DFT results

- Ga2AlP3 [P3m1], 33% unlike-species pairs, P3m1 ordering: PET-MAD-S 1.6+D3(BJ) (machine-learned potential) volume 20.1 A^3/atom
- Li2MgTl [Fm-3m]: PET-MAD-S 1.6 (machine-learned potential) volume 18.7 A^3/atom [experiment: volume = 19.68 Å³/atom (diffraction)]
- HfMo2N3 [C2/m], 33% unlike-species pairs, C2/m ordering: DFT (r2SCAN) volume 10.6 A^3/atom
- W2MoN3 [P-6m2], -3% strain applied along the [1-100] axis: LAK D(E) averaged from about 0.2 eV below to about 0.2 eV above E_F 0.518 states/eV per atom
- hcp copper [P63/mmc]: CHGNet 0.3.0 (machine-learned potential) volume 11.8 A^3/atom [experiment: Cu (Fm-3m): volume = 11.81 Å³/atom (diffraction)]
- AlV2O4 [Fd-3m], Imma input geometry: DFT (r2SCAN) (remark: not the ground state) D(E) averaged from about 0.4 eV below to about 0.4 eV above E_F 0.435 states/eV per atom, electron spin polarization in an energy window around E_F 99.50 %
- Ni2OSI2 [Pmm2]: revTPSS D(E) averaged from about 0.2 eV below to about 0.2 eV above E_F 0.516 states/eV per atom
- TiIrO4 [P21/c]: DFT (r2SCAN) calculated E_g 0.00 eV